B₂Co₃Lu (space group P6/mmm) / r2SCAN+rVV10 / net spin moment: 0.05 μ_B/atom
BeK₂O₄Si (space group I4̄) / DFT-r2SCAN / calculated minimum direct band gap: 5.68 eV
manganous fluoride (MnF₂) (space group P4₂/nmc) / r2SCAN+U / atomic volume: 11.7 Å3/atom; vs lab value: MnF2 (P42/mnm): volume 13.11 Å³/atom (diffraction)
Sr2NbO4 (space group I4/mmm) / r2SCAN+rVV10 / width of the transparency window above the lowest plasmon: 2.60 eV / width of the hyperbolic energy window: 0.55 eV / C* (CIE L*C*h): 5 / L*: 31 / CIELAB a*: -3 / b*: -4
Ga₂MgN₄Zr (space group R3m) / r2SCAN+rVV10 / G-modulus: 88.9 GPa / Young's modulus E: 230 GPa
BF₂KO (space group P2₁/c) / r2SCAN+rVV10 / lowest Γ-point optical vibrational wavenumber: 40 cm-1 / top of the phonon spectrum at Γ with the LO–TO correction applied: 1299 cm-1
F₈Hg₃O₂Sb₂ (space group P1̄) / DFT-HSE06 / calculated bandgap: 1.85 eV
PbSe₄Sr₃ (space group I4/mmm) / r2SCAN+rVV10 / conduction-band effective mass: 0.24 m₀
thallium(I) tellurite (Tl₂TeO₃) (space group P3), temperature: 300, carriers: holes, doping: 19 / r2SCAN's bands with HSE06's correction to the gap (with spin-orbit coupling) / calculated electronic band gap Eg with SOC included: 3.00 eV
CdK₂P₂Rb₂ (space group R3̄m) / DFT-HSE06 / calculated bandgap: 1.40 eV
Cs2LiLuCl6 (space group Fm-3m) / DFT-HSE06 / calculated minimum direct band gap: 6.72 eV
TlBa2CuO4 (space group P4/mmm) / DFT-HSE06 / calculated bandgap: 0.42 eV
elpasolite F₆InNaRb₂ / r2SCAN+rVV10 / atomic volume: 15.9 Å3/atom
Ca₃Mg₃O₁₂W₂ (space group Ia3̄d), temperature: 300 / Boltzmann equation in PET-MAD, on a structure that the potential relaxed and DFT didn't / ratio of coherences' conductivity κC to total lattice thermal conductivity at room temperature (Boltzmann equation, machine-learned force field): 37 % / proportion of heat-carrying phonon scattering due to 4-phonon interactions at room temperature (Peierls-Boltzmann equation, machine-learning force field): 4 % / MLIP-BTE mean free path Λ50 at 50% thermal conductivity accumulation at room temperature: 30.1 nm / κph(300 K) along a from Boltzmann transport with a machine-learned force field: 2.71 W/m-K / κ_lat along the b axis at room temperature from the phonon Boltzmann equation with a machine-learned potential: 2.71 W/m-K / c-axis lattice thermal conductivity at room temperature from the Boltzmann transport equation with a machine-learned potential: 2.71 W/m-K
Na2LiCu3N2 (space group C2/m) / DFT-r2SCAN / net spin moment: 0.00 μ_B/atom
L10 CdPt / phonons alone in r2SCAN, at 300 K / 300 K mean free path of conduction electrons: 32.6 nm
indium(II) telluride (InTe) (space group R3m) / r2SCAN+rVV10 with independent particles and HSE06's gap, at long wavelengths / long-wavelength birefringence in the independent-particle approximation: 0.129 / static refractive index in the independent-particle approximation: 2.99
O₄Pd₃Tl (space group Fm3̄m) / r2SCAN+rVV10 / net spin moment: 0.00 μ_B/atom
In₂Mg₃N (space group P3̄m1) / DFT-r2SCAN / E_form: -0.38 eV atom⁻¹
LaLuO₆Sc₂ (space group Pmn2₁) / DFT-r2SCAN / density: 6.57 g cm⁻³ / cohesion energy: 7.15 eV atom⁻¹
caesium hexafluorotantalate (CsTaF₆) (space group R3̄), gap: own, wavelength: 589, thickness: 500 / DFT-r2SCAN / optical anisotropy Δn (589 nm): 0.014 / Abbe's number: 52.5
NaF (space group P42/m) / r2SCAN+rVV10 / atomic volume: 13.6 Å3/atom; vs lab value: NaF (Fm-3m): volume 12.44 Å³/atom (303 K, diffraction)
CuIn₂ (space group Fm3̄m) / linear response in r2SCAN / λep (r2SCAN): 0.32
AgBaBr₆La (space group P6̄) / r2SCAN+rVV10 / E_form: -1.95 eV atom⁻¹